Computed values

According to r2SCAN, Pb4Sn4SeTe7 [R3m] (at 1.5 GPa) has a lattice constant a of 4.485 Å, a lattice constant c of 87.90 Å, a density of 7.404 g/cm³, a mean distance to the nearest neighbour of 3.146 Å, a shortest distance from Sn to its first shell of neighbours of 3.143 Å and a longest distance from Sn to its first shell of neighbours of 3.169 Å.
According to PBEsol+U, Pb₂NiF₆ [P3̄m1, #164] (on the lattice of Ba2NiF6) has a theoretical band gap of 3.6 eV.
At the BEEF-vdW level, V4Cr [R-3m] (-2% uniaxial strain along [0001]) shows a volume of 13 Å³/atom.
At the r2SCAN level, Ta₃W₂Mo₃ [Pmmm, #47] (+1% biaxial strain in the (001) plane) shows a density of states within about 0.2 eV of the Fermi level of 0.498 states/eV per atom, an energy relative to the unstrained cell of 4.825 meV/atom and a mean in-plane stress, positive in tension of 4.738 GPa.
At the PBEsol level, h-ZrRuP (-0.5% biaxial strain in the (11-20) plane) shows a volume of 15 Å³/atom.
At the evGW0@r²SCAN level, ZrGeO₄ [P4/nbm, #125] (-1% biaxial strain in the (001) plane) shows a theoretical band gap of 5.8 eV.
At the PET-OMAD-S (machine-learned potential) level, Sc₈Au₆CdIn [C2/m, #12] (remark: without LO-TO splitting) shows a highest zone-center phonon of 236 cm-1.
At the GFN1-xTB (tight binding) level, Rh₈Cu [I4/mmm, #139] (+4.5% shear strain between [001] and [100]) shows an energy relative to the unstrained cell of 4.484 meV/atom and a shear stress of 2.488 GPa.
At the HSE06 level, Rh₄As₄Te₃Se [R3, #146] shows a formation energy of -0.7 eV/atom.
At the SCAN level, chalcopyrite CuBSe₂ (at 12 GPa) shows a hole mass (harmonic mean over directions) of 0.377 m_e.
At the PBEsol level, IrBO₃ [R3̄c, #167] shows an onset of strong absorption (10 per μm) of 1.824 eV, a reflectance at 589 nm of 27.78 %, a refractive index at 589 nm of 3.060, an extinction coefficient at 589 nm of 0.681 and a refractive index at 193 nm of 2.616.
According to WC, AgAlSiTe₄ [I4̄, #82] (remark: doubtful) has a hole mass (harmonic mean over directions) of 0.288 m_e.
At the PBEsol+DMFT level, CaNbB₄ [P6/mmm, #191] shows a largest lasting moment of a d shell in the paramagnet of 0.088 μB, a largest instantaneous moment of a d shell of 1.670 μB and a mass enhancement of the quasiparticles of 1.028.
At the r2SCAN level, NaLiZnTe₂ [I4̄m2, #119] shows a lowest optical phonon at the zone centre (negative if imaginary) of 10.62 cm⁻¹.
As measured, GaSb (F-43m) has a highest zone-centre phonon of 226 cm⁻¹ (by Raman scattering, on a bulk sample). According to LDA, zincblende GaSb [F4̄3m, #216] (-2.4% biaxial strain in the (001) plane) (remark: without LO-TO splitting) has a highest zone-center phonon of 241 cm-1.
According to HSE06, IrCu₁₁ [C2/m, #12] has a volume of 12 Å³/atom.